Computed values

We ran GGA-PBEsol on orthorhombic CHf$_4$N$_3$ (#65) and found that its calculated energy gap is 0.0 eV.

We ran HSE06+D3 on C4H6N6O3 (C2/c) and found that its volume is 10 Å³ per atom. Measurements on C4H6N6O3 (C2/c) find a volume of 9.76 Å³/atom (100 K, diffraction).

When trigonal AsB$_3$GaN$_3$ (#156) is calculated with DFT-LDA, the volume is 9 Å³ per atom.

When AgSn (R-3m) is calculated with GGA-PBEsol, the volume is 21 Å³ per atom.

We ran revM06 on rhombohedral Cl$_2$GeLa$_2$ (#166) and found that its calculated smallest direct gap is 2.163 eV.

We ran optB86b-vdW on cubic AgRh$_7$ (#225) (+2.4% biaxial strain in the (001) plane) and found that its average DOS within approximately ±0.2 eV of the Fermi level is 1.651 states/eV per atom.

When monoclinic B$_6$Ta$_5$Zr (#12) (+2% biaxial strain in the (001) plane) is calculated with SG4, the average DOS within approximately ±0.4 eV of the Fermi level is 0.210 states/eV per atom, the energy difference ΔE with respect to the unstrained lattice is 14.30 meV atom⁻¹ and the avg. in-plane stress (+ = tension) is 9.350 GPa.

When Sc2In2P3F3 (C2) is calculated with HSE, the calculated smallest direct gap is 1.320 eV and the median of the optical transition energies is 4.258 eV.

We ran GGA-PBEsol on trigonal Al$_5$CuIrTi (#156) and found that its average DOS within approximately ±0.2 eV of the Fermi level is 0.453 states/eV per atom.

When trigonal Ge$_4$Si$_3$Sn$_5$ (#156) is calculated with PET-OMat-S (machine-learned potential), the heat of formation is 0.1 eV/atom.

When Zr3VSe8 (R-3m) is calculated with TM (remark: doubtful: it includes the strain energy of another functional's geometry), the heat of formation is -1.2 eV/atom.

We ran rev-vdW-DF2 on monoclinic MnMoSe$_4$ (#12) and found that its average DOS within approximately ±0.2 eV of the Fermi level is 0.629 states/eV per atom, its spin polarization ratio near the Fermi energy is 11.06 % and its largest on-site spin moment is 2.417 μ_B.

When monoclinic C$_2$N$_4$O$_4$S$_3$ (#15) (at 3 GPa) is calculated with r2SCAN+D3(BJ), the length of lattice vector a is 12.93 Å, the b lattice parameter is 8.110 Å, the lattice parameter c is 7.901 Å, the ρ is 2.369 g/cm3, the mean nearest-neighbour distance is 1.377 Å and the shortest S–X distance (X in the first shell) is 1.557 Å. Experimentally, C2N4O4S3 (C2/c) has b = 8.436 Å (single crystal, 293 K, single-crystal X-ray diffraction, on the paper's own axes).

When monoclinic B$_2$Ba$_2$MnO$_6$ (#12) (spins alternating (110) planes) is calculated with DD-RSH-CAM, the calculated energy gap is 7.3 eV.

When monoclinic As$_2$O$_8$PbTi (#12) is calculated with SCAN, the median of the optical transition energies is 7.064 eV.

When orthorhombic BrClCs$_6$O$_2$ (#65) is calculated with MACE-MPA-0 (machine-learned potential), the Voigt–Reuss–Hill shear modulus is 8.01 GPa, the VRH Young's modulus is 20.77 GPa, the ν$_H$ is 0.296, the longitudinal wave velocity of the polycrystalline aggregate is 2.601 km/s, the v$_t$ (polycrystal) is 1.399 km/s and the Debye temperature derived from elastic moduli is 137.9 K.